DFT results

Formula  Symmetry  Case  Method  Remark  Result  lab value
monoclinic Ni5InCu4Bi2 intermetallic  Cm  -  HISS  -  calculated band gap 0.00 eV  -
FeIr2  Fmmm  -  GAM  -  net moment 0.00 μB/atom  -
tetragonal Lu3PdNi2 intermetallic  P4/mmm  -  AM05  -  density of states within about 0.2 eV of the Fermi level 0.607 states/eV per atom  -
L12 Pt3Ag  -  -  N12-SX  doubtful  density of states within about 0.2 eV of the Fermi level 0.515 states/eV per atom  -
B2 VRu  -  at 12 GPa  r2SCAN meta-GGA  -  lattice constant a 2.946 Å; density 9.871 g/cm³; mean distance to the nearest neighbour 2.551 Å; shortest distance from V to its first shell of neighbours 2.551 Å; longest distance from V to its first shell of neighbours 2.551 Å; change in volume -3.975 %  VRu (Pm-3m) at ambient pressure: a = 2.99 Å (diffraction)
trigonal Ti2Co3Zn intermetallic  P-3m1  -  SevenNet-0 (machine-learned potential)  -  elastic constant C44 39.03 GPa; Poisson's ratio (Hill average) 0.391; longitudinal speed of sound in a polycrystal 5.745 km/s; transverse speed of sound in a polycrystal 2.428 km/s; elastic Debye temperature 351.3 K  -
rhombohedral hafnium gallium sulfide HfGaS2  R-3m  -  optB88-vdW  without LO-TO splitting  top optical phonon 340 cm-1  -
hexagonal SbF3  P63/mmc  -  r2SCAN meta-GGA  -  median energy of the optical transitions 7.033 eV  -
tetragonal rubidium chromium oxide Rb3CrO4  I-42m  -  DFT (PBEsol)  -  density 3.785 g/cm³; mean distance to the nearest neighbour 2.119 Å; lattice constant a 6.725 Å; lattice constant c 7.225 Å; mean distance from the Rb site to its 4 nearest neighbours 2.804 Å  -
orthorhombic Pd4AuCuSn2 intermetallic  Pmmm  -4.5% biaxial strain in the (001) plane  r2SCAN meta-GGA  -  calculated band gap 0.00 eV  -
SiGe3N4O2  P1  -  DFT (PBEsol)  doubtful: two programs disagree under PBEsol  energy of formation -0.94 eV/atom  -
cubic Cs2NaAsF6  Fm-3m  -  DFT (PBEsol)  -  volume 17.3 Å³/atom  -